Simulation summary

| crystal | space group | system | theory | remark | result | measured |
|---|---|---|---|---|---|---|
| double perovskite Ba2YNbO6 | - | +1% [111] uniaxial strain | GGA-PBEsol | - | lowest ω_opt(Γ) (< 0 if imaginary) -101.8 cm-1; orientationally averaged electronic relative permittivity εr,∞ 4.877; direction-averaged n(0) 2.208; birefringence Δn (ne − no) 0.002 | - |
| Sc5Cu4Al | P4/mmm | +1.5% [100] uniaxial strain | PET-OMat-S (machine-learned potential) | - | average volume per atom 18 Å3/atom | - |
| Ti4Fe5Ga | P4/mmm | - | MS1 | - | E_form -0.4 eV atom⁻¹ | - |
| full-Heusler Co2FeSi | - | +3.6% shear, axes [001] and [110] | GGA-PBEsol | - | average Fermi velocity 2.063 10⁵ m/s; spin polarisation of the electronic states near the Fermi level -70.33 %; maximum atom-resolved spin moment 2.666 Bohr magnetons; E_strain 6.395 meV per atom; shear stress σs 5.237 GPa | unstrained Co2FeSi (L2_1 full Heusler, Fm-3m): ordered moment 2.6 μB (for Fe, 300 K, XMCD at L2) |
| InSbSSe2 | P3m1 | +0.5% [11-20] uniaxial strain | rev-vdW-DF2 | - | onset of the high-absorption region (α ≥ 10/μm) 1.500 eV; reflectance at 589 nm 43.76 %; optical constant n at 589 nm 3.917; k (589 nm) 1.918; optical constant n at 193 nm 1.192; k (193 nm) 1.584 | - |
| In3GaAsSb3 | R3m | under biaxial strain of +1.6% in the (10-10) plane, other dimensions fixed | GGA-PBEsol | - | E_strain 5.137 meV per atom; average of the two in-plane principal stresses (tension taken as positive) 1.633 GPa | - |
| ZrCuAl | P-62m | - | GGA-PBEsol | - | E_form -0.4 eV atom⁻¹ | - |
| Nb2Ir2In | P4/mbm | - | PBEsol+DMFT | - | largest screened d-shell local moment in the paramagnetic phase 0.077 Bohr magnetons; maximum instantaneous local moment of a d shell 1.720 Bohr magnetons; quasi-particle mass in units of the bare band mass 1.070 | - |
| Al4SnGeTe2 | I-4 | +2.4% [110] uniaxial strain | r²SCAN | - | average electron effective mass 0.23 m0 | - |
| V4Pd | Fmmm | at 8 GPa | MEAM (force field) | - | average volume per atom 14 Å3/atom | - |
| MgIn2SiN4 | I-42m | - | GGA-PBEsol | - | average volume per atom 13 Å3/atom | - |
| IrAlO4 | Pmmn | - | LAK | doubtful: it includes the strain energy of another functional's geometry | ΔE relative to the I41md configuration 4.269 meV per atom | - |
| hcp Ru | P63/mmc | -1.5% uniaxial strain along [11-20] | GFN1-xTB (tight binding) | - | average volume per atom 14 Å3/atom | unstrained Ru (P63/mmc): volume 13.55 Å³/atom (diffraction) |
| BTe | Fmm2 | - | LDA | - | calculated minimum direct band gap 2.308 eV | - |
| YbNi2As2 | I4/mmm | under biaxial strain of +2% in the (100) plane, other dimensions fixed | MS-B86bl | 4f levels left out | calculated E_gap 0.0 eV | - |
| BeAg2F4 | I-42m | - | HSE06+BSE | - | median optical transition energy E_med 8.248 eV | - |